When indium metaphosphate (InP3O9) [No. 9] ((001) biaxial strain, ε∥ = -1.5%, ε⊥ = 0) is calculated with r2SCAN, the theoretical smallest direct gap is 5.558 eV.
We ran PBE on ordered Hf0.25Zr0.75Se2 [No. 115] (under 1.5 GPa) and found that its theoretical smallest direct gap is 0.306 eV.
When ordered AlP0.5As0.5 [No. 198] is calculated with revPBE+D3(BJ), the theoretical smallest direct gap is 0.725 eV.
We ran HSE03 on PbFe2ZrO6 [No. 146] and found that its theoretical smallest direct gap is 2.574 eV and its largest spin moment on one atom is 4.137 μB.
We ran rev-vdW-DF2 on Pb2MgS2Se [No. 164] (+2% (0001) biaxial strain) and found that its theoretical smallest direct gap is 0.790 eV.
When Sr2Bi2O5 [P21/c] is calculated with PBEsol, the theoretical smallest direct gap is 1.990 eV.
We ran B3LYP on GeTiO4 [No. 115] (constrained to the GeSnO4 lattice) and found that its theoretical smallest direct gap is 3.452 eV.
We ran r2SCAN+D3(BJ) on Ca2ScTaO6 [No. 123] and found that its theoretical smallest direct gap is 2.446 eV.
We ran mBJ on ordered Ge0.1Si0.9 [No. 44] and found that its theoretical smallest direct gap is 1.395 eV.
When GeSi2N4 [No. 6] is calculated with PBE+D3, the theoretical smallest direct gap is 3.954 eV.
In experiments on unstrained BaTiO3 (Pm-3m), the band gap is 3.41 eV (thermal gap from high-temperature equilibrium conductivity (above 600 C), conductivity minimum vs PO2). When cubic perovskite barium metatitanate ([110] axis strained uniaxially by -0.8%) is calculated with GW (G₀W₀@PBE), the theoretical smallest direct gap is 3.126 eV.
In the lab, unstrained LaNbO4 (monoclinic fergusonite, C2/c) shows a band gap of 4.35 eV (powder, UV-vis diffuse reflectance). We ran PBEsol on LaNbO4 [P2/c] (on the lattice of YNbO4) and found that its theoretical smallest direct gap is 3.756 eV.
When InBP2 [No. 160] (+2.4% (0001) biaxial strain) is calculated with PBEsol (remark: doubtful: the gap is so narrow that the bands may be crossed or inverted), the theoretical smallest direct gap is 0.176 eV.
When AgTaO3 [Pm-3m] is calculated with GW (G₀W₀@PBE), the theoretical smallest direct gap is 3.523 eV.
We ran HSE06 on ordered SnHf0.5Ti0.5O3 [No. 38] and found that its theoretical smallest direct gap is 3.031 eV.
We ran PBE on a 2D sheet of germanium(II) selenide (GeSe) and found that its theoretical smallest direct gap is 0.900 eV.
In experiments on RbCl (Fm-3m), the band gap is 8.2 eV (NaCl type). We ran PBE on rock salt rubidium chloride and found that its theoretical smallest direct gap is 5.057 eV.
As measured, MgTiO3 (R-3) at ambient pressure has a band gap of 3.7 eV (298 K). When geikielite (MgTiO3) [R-3] (at 3 GPa) is calculated with PBE0, the theoretical smallest direct gap is 6.079 eV.
When ZnHgSTe [R3m] is calculated with HSE06, the theoretical smallest direct gap is 0.524 eV.
When TaNbO5 [No. 12] ([010] axis strained uniaxially by -1.2%) is calculated with HSE06@PBE, the theoretical smallest direct gap is 4.138 eV.
We ran HSEsol on ordered PbTi0.5Hf0.5O3 [No. 123] and found that its theoretical smallest direct gap is 2.807 eV.
We ran PBE0 on ordered PbZr0.5Ti0.5O3 [No. 99] and found that its theoretical smallest direct gap is 4.873 eV.
In experiments on Sc2O3 (Ia-3), the band gap is 6.0 eV (approximate). When scandium sesquioxide (Sc2O3) [No. 167] is calculated with rev-vdW-DF2, the theoretical smallest direct gap is 4.262 eV.
When ordered InGa0.5Al0.5S3 [No. 187] is calculated with PBE, the theoretical smallest direct gap is 0.181 eV.